derived from HSE06, and from the study of doping limits (r2SCAN, against HSE06's band edges) predicts that Sr2NF in R-3m has a Fermi energy range ΔEF between the two doping limits of 1.10 eV.
DFT-r2SCAN gives a (310) slab of Ho2InGe2 in P4/mbm a vacuum work function of 3.61 eV.
DFT-HSE06 predicts that Nd2Te3O12 in C2/c (remark: 4f levels left out) has a calculated Eg of 3.29 eV.
DFT-r2SCAN gives a (101) slab of Ba2MgTe3 in Pnma a surface energy per unit area of 0.38 J/m².
r2SCAN+rVV10 predicts that Li5InTe3 in Cmcm has a density of 3.85 g/cm3, a decomposition energy ΔEd (compound minus competing phases) of 38 meV per atom and an atomization energy per atom of 3.02 eV/atom.
DFT-r2SCAN predicts that CeSiO in Cmcm has a net magnetic moment μ of 0.00 Bohr magnetons per atom.
DFT-r2SCAN gives a (001) slab of ordered LaGe0.5Si0.5 in P2_1/m a surface energy per unit area of 0.70 J/m².
DFT-r2SCAN gives SrRuO3 in P321 a G of 38 GPa and an E of 101 GPa. Experimentally, SrRuO3 (Pnma) has a shear modulus of 60.1 GPa (sound velocities) and a Young's modulus of 161 GPa (sound velocities).
r2SCAN+rVV10 predicts that MnHf3Se7 in Pnma has a max. atomic moment of 4.28 Bohr magnetons, a magnetization of 0.00 T and an energy gain of the FM state over the most stable alternative spin configuration of -131 meV per magnetic atom.
r2SCAN+rVV10 predicts that a (001) slab of ZrTiBi in I4/mmm has a surface energy per unit area of 1.24 J/m².
r2SCAN+U gives Ca6FeCr5O24 in I-4m2 (remark: the magnetic order is undecided) a max. atomic moment of 1.39 Bohr magnetons, a magnetization of 0.05 T and an energy gain of the FM state over the most stable alternative spin configuration of 0.0 meV per magnetic atom.
r2SCAN+U gives NaGdZn6Ni12O32 in Cm an enthalpy of formation of -1.12 eV/atom.
DFT-r2SCAN gives a (01-11) slab of SrMg2N2 in P-3m1 a surface energy per unit area of 0.84 J/m².
r2SCAN+rVV10 predicts that a (134) slab of Er2RhSi2B in Fddd has a vacuum work function of 4.04 eV.
r2SCAN+rVV10 gives SrY2Te4 in I-42d an average volume per atom of 30.7 Å³/atom.
DFT-r2SCAN predicts that YTi31C31H in P4mm has a net magnetic moment μ of 0.00 Bohr magnetons per atom.
r2SCAN+rVV10 gives Zr3Ru4Bi in P4/mmm (remark: the magnetic order is undecided) a net magnetic moment μ of 0.11 Bohr magnetons per atom.
r2SCAN+rVV10 predicts that Ag2MoO4 in Pnma has an average volume per atom of 14.6 Å³/atom. In the lab, Ag2MoO4 (Fd-3m) shows a volume of 14.45 Å³/atom (298 K, diffraction).
r2SCAN+U+rVV10 predicts that WB2O6 in P2_12_12 has a density of 4.70 g/cm3 and a decomposition energy ΔEd (compound minus competing phases) of 69 meV per atom.
DFT-r2SCAN predicts that Ta4Mo3Os in Pmmm has an enthalpy of formation of -0.32 eV/atom.
r2SCAN+rVV10 predicts that AgCuZnSnO4 in I-4 has an enthalpy of formation of -1.03 eV/atom.
DFT-r2SCAN gives ordered Ta4Se0.5S0.5 in C2/m an area-weighted mean surface energy from the Wulff construction of 0.63 J/m², a fractional area of the dominant set of symmetry-equivalent faces on the Wulff polyhedron of 78 %, a particle flatness (Wulff model) of 6.38, a crystal elongation from the Wulff construction of 1.11, a sphericity Ψ of the equilibrium particle shape of 0.53 and an E_form (5 nm NP) of -0.145 eV/atom.
DFT-r2SCAN gives the (10-17) surface of Os5Si4 in R-3m a surface energy per unit area of 1.74 J/m².
r2SCAN+rVV10 predicts that a (0001) slab of In3Se3S in P-3m1 has an ionisation energy of 6.20 eV.